rev-vdW-DF2 gives 1T-PtSe2 ((0001) biaxial strain, ε = -2%) a mean atomic volume of 20.9 Å3/atom. When unstrained PtSe2 (P-3m1) is measured, the volume is 20.18 Å³/atom (diffraction).